HfBa2S4 (P2_1/m), neutral Hf on the Ba site (6-fold site), supercell size: 28 atoms
functional: r²SCAN+rVV10
net μ_spin per cell: 2 Bohr magnetons
largest local magnetic moment (spin contribution): 0.699 Bohr magnetons

Pd2Te3 (R-3)
functional: PBEsol
average DOS within approximately ±0.2 eV of the Fermi level: 0.583 states/eV per atom

Ti4CuGa5 (P4/m), (101) surface, 13.1 Å film
functional: PBEsol
average DOS within approximately ±0.2 eV of the Fermi level: 0.761 states/eV per atom

GaCoRhFe (F-43m), (110) surface plane, t_film = 6.2 Å
functional: r2SCAN
surface energy per unit area: 2.09 J/m2

Co7CrTa4 (P2/m), well-separated dopants
functional: HSE06
remark: doubtful: it includes the strain energy of another functional's geometry
energy change ΔE on forming the pair from isolated defects: 10.15 eV

Heusler InPd2Mn
functional: PBEsol
average DOS within approximately ±0.4 eV of the Fermi level: 0.494 states/eV per atom
spin polarization near E_F: -26.32 %
largest local magnetic moment (spin contribution): 3.968 Bohr magnetons
experimental value: ordered moment 4.3 μB (powder, for Mn, neutron diffraction)

TaPt2 (I4/mmm), (001) surface, 16.8 Å film
functional: r2SCAN
E_vac − E_F: 5.38 eV

ZnLaPS (R-3m), (11-20) surface plane, t_film = 10.8 Å
functional: HISS
E_vac − E_VBM: 4.82 eV

Sc2YN3 (P-3m1), neutral Sc on the Y site, supercell size: 24 atoms
functional: LAK
average DOS within approximately ±0.4 eV of the Fermi level: 0.008 states/eV per atom

fluorite-type PtAl2 (Fm-3m), Fe substituting for Pt, 1 in 16
functional: PET-OMat-S (machine-learned potential)
ΔE_sub: 2.50 eV

CaCuPtGe2 (I-4m2), (100) surface, 4.2 Å film
functional: rev-vdW-DF2
E_vac − E_F: 3.95 eV

FeCa3N3 (Cmcm), (001) surface plane, t_film = 12.4 Å
functional: HSE06
largest local magnetic moment (spin contribution): 2.544 Bohr magnetons

LiH2OCl (Pmma), substitutional F on the O site, 1 out of 8
functional: PBEsol+D3(BJ)
remark: doubtful: it includes the strain energy of another functional's geometry
ΔE_sub: 4.50 eV

SnPdS (P2_13)
functional: PET-OMAD-S (machine-learned potential)
bulk modulus K: 106 GPa

Ga2Pd3Mn (P4/mmm), (110) surface plane, t_film = 8.9 Å
functional: HSE06
E_vac − E_F: 4.59 eV

ordered Rb2Se0.5Te0.5 (R-3m), (11-20) surface plane, t_film = 5.8 Å
functional: r2SCAN
E_vac − E_CBM: 1.29 eV

Al4Ag3Cu3Co4 (P-1)
functional: r2SCAN
ρ: 7.838 g cm⁻³
average nearest-neighbor distance: 2.477 Å
length of lattice vector a: 4.591 Å
b-axis lattice constant: 5.605 Å
lattice parameter c: 7.889 Å
average distance from Ag to its 12 nearest neighbors: 2.706 Å

VCr4Te8 (P-3m1), substitutional Sb on the Te site (4-fold site), 1 out of 16
functional: PBEsol
average DOS within approximately ±0.4 eV of the Fermi level: 0.564 states/eV per atom
spin polarization near E_F: 53.94 %
net μ_spin per cell: 24.7 Bohr magnetons
largest local magnetic moment (spin contribution): 2.965 Bohr magnetons

Rh2RuTa (P4/mmm), neutral Rh on the Ta site, 32-atom supercell, elemental reference states
functional: r2SCAN
energy of formation: 2.75 eV

Zn2Cd2La4Sb3PO4 (Fmm2)
functional: PBEsol
mean atomic volume: 20.7 A^3/atom

alpha-quartz SiO2 (P3_221), (0001) surface plane, t_film = 7.3 Å
functional: PBEsol
E_vac − E_VBM: 8.50 eV
experimental value: SiO2 (amorphous): ionisation energy 9.4 eV

Na2Ti3O7-type Ti3Li2O7, substitutional Ta on the Ti site (site 3 of 3), 1 out of 12
functional: SOGGA
remark: doubtful
net μ_spin per cell: 0.331 Bohr magnetons
largest local magnetic moment (spin contribution): 0.075 Bohr magnetons

Pb4SSe2Te (P2/m), neutral Te on the Pb site (next to 1 S, 3 Se and 2 Te), 32-atom supercell, elemental reference states
functional: r²SCAN+rVV10
remark: doubtful: the cells may differ in a second way, such as a distortion that only some of them made, so their differences needn't come from the stated change
energy of formation: 1.92 eV

NbW2C3 (P-6m2), N substituting for C (next to 6 W), 1 in 12
functional: r2SCAN
ΔE_sub: -1.49 eV

Hg2SeTe (P3m1)
functional: MS1
calculated electronic band gap: 0.00 eV

ordered Hg0.5Zn0.5Se (Pna2_1), (100) surface plane, t_film = 3.6 Å
functional: BLYP+D3
calculated minimum vertical band gap: 1.685 eV

Ga5InFe2Sc8 (I4/mmm)
functional: PBEsol
mean atomic volume: 17.6 A^3/atom

ordered CdS0.8Se0.2 (I-4)
functional: PET-MAD-S 1.6 (machine-learned potential)
bulk modulus K: 58 GPa

ZrAg3LiSe4 (P-43m)
functional: LDA
remark: doubtful: it includes the strain energy of another functional's geometry
ΔH_f: -0.63 eV per atom

half-Heusler SnAuTm
functional: r2SCAN
mean atomic volume: 25.1 A^3/atom
experimental value: volume 23.86 Å³/atom (diffraction)

Zr2PdGe2 (P4/mbm)
functional: PBEsol
wavenumber of the lowest-lying optical phonon at the Brillouin zone centre (negative if imaginary): 78.48 cm⁻¹

SnZr3N (Cmcm), (100) surface plane, t_film = 5.1 Å
functional: LDA
average DOS within approximately ±0.2 eV of the Fermi level: 0.847 states/eV per atom